Computed values

formula & symmetry & functional & result & measured \\
\hline
Mg3Mo2O9 & Pnma & HSE & theoretical minimum direct energy gap 5.05 eV; theoretical Eg (with SOC) 5.02 eV & - \\
SrO2 & C2/c & HSE & theoretical minimum direct energy gap 5.30 eV & - \\
Na2CuSbSe4 & I-4 & HSE & theoretical minimum direct energy gap 1.53 eV; theoretical Eg (with SOC) 1.50 eV; D_calc 4.00 g/cc; formation energy ΔEcp relative to the most competing phases 18 meV per atom & - \\
MoBi2O6 & P-42_1m & HSE & theoretical minimum direct energy gap 3.28 eV & - \\
NiN2O6 & P-3 & r2SCAN+U+rVV10 & theoretical minimum direct energy gap 3.63 eV & - \\
AcNaSe2 & R-3m & PBE0 & theoretical minimum direct energy gap 4.32 eV; D_calc 5.54 g/cc; formation energy ΔEcp relative to the most competing phases -28 meV per atom & - \\
BeTe & P6_3mc & HSE & theoretical minimum direct energy gap 3.76 eV; theoretical Eg (with SOC) 2.55 eV; D_calc 5.08 g/cc; formation energy ΔEcp relative to the most competing phases -498 meV per atom & BeTe (F-43m): smallest direct gap 4.1 eV (298 K), band gap 2.8 eV (indirect), density 5.09 g/cm³ \\
Be4BO4N & R3m & HSE06+D3 & theoretical minimum direct energy gap 8.26 eV; D_calc 3.22 g/cc; formation energy ΔEcp relative to the most competing phases 66 meV per atom & - \\
TaAlBa2O6 & P6_3/mmc & HSE & theoretical minimum direct energy gap 3.69 eV; theoretical Eg (with SOC) 3.61 eV & - \\
TiAlPN4 & R3 & HSE & theoretical minimum direct energy gap 3.31 eV; D_calc 3.31 g/cc; formation energy ΔEcp relative to the most competing phases 40 meV per atom & - \\
ZrTl4S4 & P-42_1c & HSE & theoretical minimum direct energy gap 2.46 eV & - \\
Co8AgCa11Ge12O48 & C2 & r2SCAN+U & theoretical minimum direct energy gap 0.94 eV & - \\
AgCd4AlB4F28 & P-1 & HSE & theoretical minimum direct energy gap 1.91 eV; theoretical Eg (with SOC) 1.89 eV & - \\
GdLi2SiN3 & C2/m & HSE & theoretical minimum direct energy gap 3.49 eV; theoretical Eg (with SOC) 3.34 eV & - \\
FeCrO5P & Pnma & r2SCAN+U & theoretical minimum direct energy gap 1.99 eV & - \\
HfBa2S4 & I4/mmm & HSE & theoretical minimum direct energy gap 1.79 eV; theoretical Eg (with SOC) 1.63 eV & - \\
Al3SbTe2 & P3m1 & HSE & theoretical minimum direct energy gap 1.50 eV; theoretical Eg (with SOC) 1.18 eV & - \\
BeCdTe2 & I-42d & HSE & theoretical minimum direct energy gap 2.67 eV & - \\
SrZnO2 & P3121 & r²SCAN & theoretical minimum direct energy gap 2.75 eV & SrZnO2 (Pnma): band gap 3.95 eV (nanostructure, optical absorption edge) \\
RbAsN2 & Cmce & HSE & theoretical minimum direct energy gap 3.33 eV; theoretical Eg (with SOC) 3.30 eV & - \\
W3TiNiO12 & R-3 & HSE & theoretical minimum direct energy gap 4.07 eV; D_calc 4.69 g/cc; formation energy ΔEcp relative to the most competing phases 19 meV per atom & - \\
GaSiAsO6 & P312 & HSE & theoretical minimum direct energy gap 4.68 eV; theoretical Eg (with SOC) 4.63 eV & - \\
ScZnTlSe3 & R3m & HSE & theoretical minimum direct energy gap 2.20 eV; theoretical Eg (with SOC) 1.38 eV; D_calc 6.01 g/cc; formation energy ΔEcp relative to the most competing phases 25 meV per atom & - \\
InGa4As5 & P21 & HSE & theoretical minimum direct energy gap 1.20 eV; theoretical Eg (with SOC) 1.08 eV & Ga0.8In0.2As (alloy, F-43m): band gap 1.13 eV (film, 300 K, direct; epitaxial single crystal on (100) GaAs, n = 1e17-1e18 cm-3, electroreflectance) \\
Zn2Al2Se5 & P21 & HSEsol & theoretical minimum direct energy gap 2.88 eV; D_calc 4.56 g/cc; formation energy ΔEcp relative to the most competing phases 54 meV per atom & - \\
CuAl2O4H & P2_1/m & HSE & theoretical minimum direct energy gap 4.16 eV & - \\
Sr3Po2Br2 & R-3m & HSE & theoretical minimum direct energy gap 2.90 eV & - \\
AgY2LiTe4 & P-4 & HSE & theoretical minimum direct energy gap 1.39 eV; theoretical Eg (with SOC) 1.30 eV & - \\
SnS & Im-3 & r2SCAN+rVV10 & theoretical minimum direct energy gap 1.13 eV & SnS (α, orthorhombic): smallest direct gap 1.3 eV \\
BiBa3O5 & P2_1/c & HSE & theoretical minimum direct energy gap 1.55 eV; theoretical Eg (with SOC) 0.75 eV & - \\
orthorhombic InLaO3 & - & HSE & theoretical minimum direct energy gap 4.34 eV; D_calc 7.16 g/cc; formation energy ΔEcp relative to the most competing phases -15 meV per atom & - \\
ScBiO4 & I4_1md & HSE & theoretical minimum direct energy gap 1.40 eV & - \\